Simulation summary

Compound & Symmetry & System & observed & Method & Calculated smallest valence-to-conduction band gap at the same k-point [eV] \\
\hline
GaAl2N3 & No. 119 & - & GaAl2N3 (alloy, P63mc): band gap = 4.87 eV (film, optical transmittance and reflectance) & GGA-PBE & 3.032 \\
2H-SnS2 & P-3m1 & -1% biaxial strain in the (0001) plane & unstrained SnS2 (CdI2 type (C6), P-3m1): smallest direct gap = 2.88 eV (direct transition, optical absorption) & B3LYP & 3.096 \\
KAs4O6Br & No. 191 & - & - & PBEsol+SOC & 3.134 \\
wurtzite AlN & P63mc & +1% biaxial strain in the (0001) plane & unstrained AlN (wurtzite, P63mc): band gap = 6.2 eV (300 K, direct) & HSE06@PBE & 5.306 \\
LiBeSb & No. 129 & - & - & rSCAN & 0.954 \\
wurtzite magnesium selenide & - & pressure: 6 GPa & MgSe (zinc blende, F-43m) at ambient pressure: band gap = 4.05 eV (300 K) & GW (G₀W₀@PBE) & 4.520 \\
CdS (cadmium monosulfide) & No. 194 & - & CdS (P63mc): band gap = 2.42 eV (bulk) & PBE0 & 2.461 \\
HgGa2Te4 (mercury gallium telluride) & No. 82 & in the HgIn2Te4 lattice & - & GGA-PBEsol & 0.552 \\
ScInN2 & No. 115 & under uniaxial strain of -1.2% in the [001] direction & - & r2SCANh & 3.035 \\
ZnTe & F-43m & -1.5% biaxial strain in the (110) plane, other dimensions held & unstrained ZnTe (cubic, F-43m): band gap = 2.26 eV (300 K) & GGA-PBEsol & 1.365 \\
GaBP2 & No. 115 & - & - & HSE06@PBE & 1.421 \\
HfSiC2 & R3m & +2% uniaxial strain along [0001], other dimensions held & - & GGA-PBEsol & 1.172 \\
zinc blende cadmium(II) selenide & - & - & band gap = 1.7 eV (sphalerite, 300 K, direct) & r²SCAN & 1.024 \\
cubic aluminum monophosphide & - & - & smallest direct gap = 3.62 eV (zincblende, 298 K) & HSE06@PBE & 4.157 \\
galena (lead monosulfide) & No. 225 & - & smallest direct gap = 0.41 eV (rocksalt, 300 K) & HSE06@PBE & 0.615 \\
ringwoodite (dimagnesium silicate) & - & - & Mg2SiO4 (forsterite, Pnma): band gap = 8.8 eV & HSE06@PBE & 6.955 \\
ZrPtGe & No. 216 & -3% strain along [110], no Poisson relaxation & - & HSE06@PBE & 2.197 \\
ScAlN2 & No. 156 & - & - & HSEsol & 4.343 \\
BAl2N3 & No. 164 & - & - & GGA-PBEsol & 3.955 \\
carobbiite (potassium fluoride) & - & - & band gap = 10.7 eV (rocksalt) & GW (G₀W₀@PBE) & 9.807 \\
GaBPSb & No. 156 & - & - & PBE0@PBE & 2.210 \\
Rb2NaRhF6 & No. 225 & in the K2NaRhF6 lattice & - & HSE & 4.546 \\
Al2AsSb & P-4m2 & +2.4% uniaxial strain along [001] & - & LDA & 0.654 \\
zinc blende mercury(II) sulfide & - & - & HgS (F-43m): optical gap = 0.54 eV (film, absorption edge from transmission and reflection) & HSE & 0.433 \\